ordered TlGaSe$_{1.5}$Te$_{0.5}$ [R3m] ((0001) biaxial strain, ε = +1.6%) was studied in PET-OMat-S+D3(BJ) (machine-learned potential) (remark: without LO-TO splitting), where its ω$_{max}$(Γ) equals 270 cm^-1.
ordered GaP$_{0.8}$Sb$_{0.2}$ [I$\bar{4}$m2] (lattice parameters set to In$_5$P$_4$Sb values) was studied in PET-OMAD-S (machine-learned potential) (remark: without LO-TO splitting), where its ω$_{max}$(Γ) equals 285 cm^-1.
Within PBEsol, GaAl$_2$N$_3$ [P6$_3$mc] ((0001) biaxial strain, ε = +0.5%) (remark: without LO-TO splitting) is found to have an ω$_{max}$(Γ) of 833 cm^-1.
RhIr$_7$ [Fm$\bar{3}$m] was studied in GFN1-xTB (tight binding) (remark: without LO-TO splitting), where its ω$_{max}$(Γ) equals 164 cm^-1.
CuAsS [P$\bar{3}$m1] was studied in MACE-MPA-0 (machine-learned potential) (remark: without LO-TO splitting), where its ω$_{max}$(Γ) equals 299 cm^-1.
LaHfRh$_2$ [P4/mmm] was studied in PET-OMat-S (machine-learned potential) (remark: without LO-TO splitting), where its ω$_{max}$(Γ) equals 181 cm^-1.
Within r2SCAN, ordered In$_{0.5}$Al$_{0.5}$P$_{0.5}$Sb$_{0.5}$ [R3m] (under uniaxial strain of +2.4% in the [1$\bar{1}$00] direction, other dimensions fixed) (remark: without LO-TO splitting) is found to have an ω$_{max}$(Γ) of 418 cm^-1.
Within r2SCAN, Pb6CdSTe6 [R3m] (+1.5% biaxial strain in the (0001) plane, other dimensions held) (remark: without LO-TO splitting) is found to have an ω$_{max}$(Γ) of 181 cm^-1.
VPt [Pm$\bar{3}$m] (lattice parameters set to VRu values) was studied in PBEsol (remark: without LO-TO splitting), where its ω$_{max}$(Γ) equals 189 cm^-1.
Ba2Ag2SeTeH2 [P4mm] was studied in PBEsol (remark: without LO-TO splitting), where its ω$_{max}$(Γ) equals 794 cm^-1.
ZnTlAlSeTe$_3$ [P1] was studied in HSE06 (remark: without LO-TO splitting), where its ω$_{max}$(Γ) equals 336 cm^-1.
Within PBEsol, Rb2MoCl4Br2 [I4/mmm] (remark: without LO-TO splitting) is found to have an ω$_{max}$(Γ) of 320 cm^-1.
Within PET-OMat-S (machine-learned potential), ordered CdGe$_{0.5}$Si$_{0.5}$Sb$_2$ [I$\bar{4}$] (P = 3 GPa) (remark: without LO-TO splitting) is found to have an ω$_{max}$(Γ) of 332 cm^-1.
InGa$_3$Al$_2$Sb$_6$ [C222] was studied in PET-OMAD-S+D3(BJ) (machine-learned potential) (remark: without LO-TO splitting), where its ω$_{max}$(Γ) equals 318 cm^-1.
Ta2Cu [I4/mmm] (on the lattice of Ta2Pt) was studied in HSE12s (remark: without LO-TO splitting), where its ω$_{max}$(Γ) equals 185 cm^-1.
Within PBEsol, zircon-type lutetium(III) phosphate (remark: without LO-TO splitting) is found to have an ω$_{max}$(Γ) of 1047 cm^-1. In the lab, it shows a highest zone-centre phonon of 1067 cm⁻¹ (295 K, micro-Raman).